Calculated properties

formula & space group & case & measured & theory & remark & result \\
\hline
Au2 Cl3 & R-3c & - & - & AM05 & - & electronic DOS in a window of about ±0.2 eV centered on the Fermi energy 0.857 states/eV per atom \\
Ag1 Cr1 S2 & R3m & +1% strain applied along the [0001] axis & - & DFT (r2SCAN) & - & mean transverse normal strain -0.331 % \\
SiC & P3m1 & - & SiC (α, P63mc): shear modulus 177 GPa (ceramic, sintered), Young's modulus 414 GPa (ceramic) & SevenNet-l3i5 (machine-learned potential) & - & isotropic shear modulus μ (Hill approximation) 46.03 GPa; VRH Young's modulus 126.7 GPa; elastic constant C$_{11}$ 362.1 GPa; elastic constant C$_{12}$ 224.3 GPa; elastic constant C$_{13}$ 58.25 GPa; elastic constant C$_{33}$ 237.2 GPa \\
In2 N5 Sc2 Y1 & Immm & - & - & DFT (r2SCAN) & - & electron effective mass m* 0.37 m₀ \\
Al2 Ba3 Si2 & Immm & - & a = 4.204, b = 5.081, c = 19.57 Å (diffraction, on the paper's own axes) & DFT (r2SCAN) & - & lattice constant a 4.306 Å; length of lattice vector b 5.141 Å; unit-cell edge length c 19.95 Å; density ρ 3.925 g/cc; avg. NN distance r$_{NN}$ 2.970 Å; minimum first-shell distance around Al 2.545 Å \\
C3 Ge4 Pb3 Si4 & R3m & - & - & DFT-LDA & doubtful: it includes the strain energy of another functional's geometry & formation energy 0.51 eV atom⁻¹ \\
Ga1 N3 Sc2 & P-3m1 & - & - & DFT (PBE) & - & harmonic average of the effective mass of holes over crystal directions 0.621 m₀; isotropic shear modulus μ (Hill approximation) 104.1 GPa; VRH Young's modulus 266.5 GPa; elastic constant C$_{11}$ 396.9 GPa; elastic constant C$_{12}$ 125.3 GPa \\
Ba2ZrRuO6 & C2/m & - & - & revTPSS & doubtful & electronic DOS in a window of about ±0.2 eV centered on the Fermi energy 0.113 states/eV per atom; spin polarization near E$_{F}$ -67.97 % \\
Mo1 N2 V1 & P-6m2 & (0001)-plane biaxial strain: +2% & - & DFT (r2SCAN) & - & calculated E$_{gap}$ 0.00 eV \\
ordered ZnS$_{0.4}$Te$_{0.6}$ & R3m & -1.5% strain applied along the [1-100] axis & - & DFT (PBEsol) & doubtful: the gap is so narrow that the bands may be inverted & harmonic average of the effective mass of holes over crystal directions 0.183 m₀ \\
ordered Sn$_{0.25}$Si$_{0.75}$O$_{2}$ & R3m & - & - & WC & doubtful: it includes the strain energy of another functional's geometry & formation energy -2.32 eV atom⁻¹ \\
Cd1 Pb1 S2 & P3m1 & at the lattice parameters of PbCdSe$_{2}$ & - & DFT (r2SCAN) & doubtful & harmonic average of the effective mass of holes over crystal directions 0.910 m₀ \\